Relaxed structures from a DFT study of interstitial Ag in Pb2ZrTiO6 (R3m)

They can include metastable forms and reference structures, such as a clean host or a free molecule. Learned potentials proposed many of the starting structures, and made any amorphous part.

A periodic cell (AgO36Pb12Ti6Zr6, charge -1), relaxed in DD-RSH-CAM with forces of up to 0.12 eV/Å left:
61
Lattice="5.7339 -6.621 -4.7477 -2.867 8.2762 -4.7477 5.7339 6.621 4.7477" pbc="T T T"
O 4.22 2.282 -7.651
Ti 2.813 1.696 -6.227
O 4.243 0.816 -5.309
O 2.828 3.293 -5.312
O 4.125 5.859 -5.283
O 5.772 -1.73 -5.234
O 1.314 5.795 -5.22
O 7.038 5.761 -5.132
Pb 5.941 3.544 -4.941
Pb 0.075 3.394 -4.694
Zr 5.611 0.051 -3.867
Zr 2.921 4.951 -3.937
Zr 8.624 4.95 -3.798
O 7.078 4.054 -2.852
O 7.236 9.029 -2.857
O 4.171 9.207 -2.875
O 4.197 -0.908 -2.776
O 7.138 -0.856 -2.842
O 5.778 1.734 -2.809
O 1.435 4.078 -2.774
O 4.394 4.105 -2.846
O 2.87 6.604 -2.768
O 8.536 6.688 -2.811
O 1.379 8.95 -2.818
Pb 5.953 -3.108 -2.517
Pb 8.53 1.401 -2.483
Pb -0.147 6.89 -2.495
Pb 2.77 1.768 -2.407
Pb 5.74 6.573 -2.377
Pb 3.293 11.393 -2.275
Ti 5.793 3.24 -1.612
Ti 2.94 -1.607 -1.472
Ti 8.597 -1.638 -1.478
Ti -0.1 3.279 -1.475
Ti 2.88 8.274 -1.544
Pb 2.323 5.272 -0.732
O 2.753 -0.023 -0.55
O 1.394 2.446 -0.56
O 4.292 2.357 -0.613
O 5.894 5.042 -0.626
O 8.382 0.137 -0.506
O 10.031 2.464 -0.55
O 7.103 2.563 -0.525
O 1.347 7.317 -0.523
O 4.329 7.48 -0.524
O 7.162 7.513 -0.541
O 2.799 10.029 -0.495
O 4.252 12.464 -0.506
Pb 5.894 0.047 -0.045
Pb 8.369 4.989 -0.003
Pb 2.882 14.773 -0.024
Zr 2.841 1.621 0.845
Ag 4.293 4.164 0.816
Zr 8.682 1.662 0.866
Zr 5.704 6.721 0.893
O 7.237 5.798 1.848
O 8.462 3.412 1.931
O 5.811 8.46 1.879
O 4.44 10.731 1.924
O 2.605 3.198 2.084
O 4.248 6.069 2.109

A periodic cell (AgO36Pb12Ti6Zr6, charge +4, atomic moments summing to 0.9 μB), relaxed in r2SCAN with forces of up to 0.18 eV/Å left:
61
Lattice="5.7339 -6.621 -4.7477 -2.867 8.2762 -4.7477 5.7339 6.621 4.7477" pbc="T T T"
O 4.387 2.373 -7.436
Ti 2.8 1.591 -6.245
O 2.932 3.257 -5.285
O 1.433 5.682 -5.26
O 5.758 -1.698 -5.217
O 4.397 5.832 -5.157
O 7.237 5.862 -5.24
O 4.266 0.907 -5.126
Pb 5.514 3.027 -5.103
Zr 2.923 4.926 -4.084
Zr 5.624 -0.048 -3.853
Zr 8.443 4.891 -3.874
Pb -0.551 6.879 -3.24
O 7.379 -0.801 -2.811
O 5.903 1.709 -2.823
O 4.335 3.972 -2.794
O 1.405 4.11 -2.772
O 2.828 6.627 -2.778
O 8.707 6.7 -2.828
O 1.607 9.116 -2.799
O 7.334 9.107 -2.84
Pb 5.465 -3.481 -2.665
O 0.099 1.749 -2.745
O 4.335 8.897 -2.692
O 4.318 -0.858 -2.599
Pb 8.338 1.558 -2.561
O 7.126 4.148 -2.603
Pb 2.757 1.844 -2.459
Pb 5.534 6.638 -2.437
Ti 2.857 -1.676 -1.677
Ag 1.38 5.786 -1.673
Ti 5.644 3.292 -1.581
Ti 2.869 8.409 -1.567
Ti 8.526 -1.655 -1.457
Ti -0.16 3.217 -1.532
O 7.177 7.338 -0.585
O 8.751 0.003 -0.5
O 4.343 2.318 -0.535
O 1.446 2.476 -0.491
O 7.192 2.471 -0.481
O 4.266 7.317 -0.467
O 1.433 7.423 -0.519
O 10.086 2.497 -0.391
O 5.709 4.846 -0.401
Pb 8.307 4.796 -0.381
O 2.911 9.868 -0.425
O 4.406 12.356 -0.388
O 2.948 -0.141 -0.316
Pb 11.159 -0.004 -0.273
Pb 5.449 0.046 -0.235
Pb 5.578 10.157 -0.149
Pb 3.226 4.97 0.185
Zr 2.806 1.74 0.844
Zr 8.486 1.605 0.863
Zr 5.783 6.722 0.865
O 8.693 3.345 1.98
O 3.03 3.411 1.993
O 4.395 5.703 2.008
O 7.281 5.706 1.965
O 4.372 10.702 1.962
Pb 5.6 3.469 2.267

A periodic cell (AgO36Pb12Ti6Zr6, charge +2, atomic moments summing to 0.9 μB), relaxed in r2SCAN with forces of up to 0.10 eV/Å left:
61
Lattice="5.7339 -6.621 -4.7477 -2.867 8.2762 -4.7477 5.7339 6.621 4.7477" pbc="T T T"
O 4.314 2.451 -7.471
Ti 2.859 1.691 -6.217
O 5.688 -1.622 -5.302
O 4.28 0.842 -5.274
O 4.316 5.843 -5.251
O 7.158 5.852 -5.272
O 2.848 3.3 -5.211
O 1.435 5.879 -5.249
Pb 2.939 -1.698 -4.855
Pb 5.668 3.326 -4.803
Ag 5.73 -4.921 -4.033
Zr 5.746 0.078 -3.933
Zr 8.582 4.923 -3.869
Zr 2.875 4.97 -3.832
O 5.696 1.798 -2.85
O 4.236 -0.854 -2.841
O 7.207 -0.872 -2.824
O 7.053 4.141 -2.842
O 1.358 4.168 -2.789
O 4.385 4.153 -2.815
O 8.613 6.687 -2.81
O 2.896 6.774 -2.845
O 1.549 9.14 -2.826
O 4.184 9.161 -2.829
O 7.145 9.066 -2.732
Pb 2.867 11.306 -2.553
Pb 2.833 1.554 -2.501
Pb 8.642 1.561 -2.488
Pb 5.873 6.542 -2.543
Pb -0.203 6.654 -2.541
Pb 5.723 -2.804 -2.321
Ti 0.009 3.436 -1.671
Ti 2.872 -1.67 -1.525
Ti 8.59 -1.658 -1.538
Ti 5.728 3.31 -1.506
Ti 2.861 8.219 -1.487
O 8.57 0.035 -0.559
O 1.482 2.604 -0.552
O 9.978 2.579 -0.578
O 5.736 5.011 -0.561
O 2.892 9.962 -0.559
O 2.883 0.043 -0.549
O 7.145 2.524 -0.528
O 4.308 2.558 -0.501
O 1.453 7.488 -0.506
O 4.325 7.543 -0.527
O 7.175 7.493 -0.514
O 4.305 12.481 -0.519
Pb 5.75 9.807 -0.207
Pb 2.834 4.856 -0.125
Pb 5.74 -0.022 -0.039
Zr 8.535 1.66 0.841
Zr 5.73 6.619 0.771
Zr 2.93 1.649 0.853
O 2.904 3.468 1.877
O 8.575 3.456 1.896
O 5.75 8.42 1.867
O 4.4 10.771 1.906
O 4.231 5.875 1.985
O 7.223 5.86 1.982
Pb 5.736 6.066 3.987
